γ-MoC (space group P-6m2) by DFT (PBEsol) => volume 10.1 Å³/atom
NaMnHfF7 (space group Cmcm) by DFT (r2SCAN) => magnetic moment 0.50 μB/atom
Ga3Al3Sb4As2 (space group Pmm2) by PET-OMat-S (machine-learned potential) => lowest optical phonon at the zone centre (negative if imaginary) 43.56 cm⁻¹
YInSi2O7 (space group C2) by WC => electron effective mass 0.47 m_e
Ni3Pt (space group Fm-3m) by DFT (PBE) => formation energy 0.05 eV/atom
1T-HfS2 (space group P-3m1), +0.75% shear strain between [1-100] and [0001] by PBE+D3(BJ) (remark: without LO-TO splitting) => highest zone-center phonon 333 cm-1 [measured: unstrained HfS2 (1T, P-3m1): highest zone-centre phonon 340.2 cm⁻¹ (300 K, Raman scattering)]
Zn2SeTe (space group R3m) by HSE03 => theoretical band gap 1.38 eV [measured: ZnSe0.5Te0.5 (alloy, F-43m): band gap 2.3 eV]
3C-AlN by DFT (PBE) (remark: without LO-TO splitting) => highest zone-center phonon 643 cm-1 [measured: AlN (F-43m): highest zone-centre phonon 646 cm⁻¹ (film, infrared spectroscopic ellipsometry)]
Co3RuSi8 (space group Cmmm), at 4 GPa by DFT (PBE) => volume 13.1 Å³/atom
Hf2Zr3Se10 (space group C2/m) by SevenNet-l3i5 (machine-learned potential) (remark: doubtful: it relaxed to a cell whose proportions differ from the given one's by over 8%) => bulk modulus 83 GPa
Cd3ZnSSe3 (space group R3m) by rev-vdW-DF2 => elastic constant C33 82.19 GPa, elastic constant C44 14.00 GPa, Poisson's ratio (Hill average) 0.359, longitudinal speed of sound in a polycrystal 3.771 km/s, transverse speed of sound in a polycrystal 1.768 km/s, elastic Debye temperature 197.4 K
AgBiCrMoO8 (space group I-4), -1% isotropic strain within the (110) plane by DFT (PBE) => volume 13.4 Å³/atom
Sr2ZrNbO6 (space group P4/mmm) by SCAN => density of states within about 0.2 eV of the Fermi level 0.221 states/eV per atom
Cs4BiTaCl12 (space group P-3m1) by PW91 => formation energy -1.85 eV/atom
ScNbO4 (space group I-4m2) by PBEsol0 => theoretical band gap 4.20 eV [measured: ScNbO4 (monoclinic wolframite-type, P2/c): band gap 4.8 eV (powder, UV-vis diffuse reflectance)]
Ca2GaSi (space group Amm2) by PET-OMAD-S (machine-learned potential) => volume 24.2 Å³/atom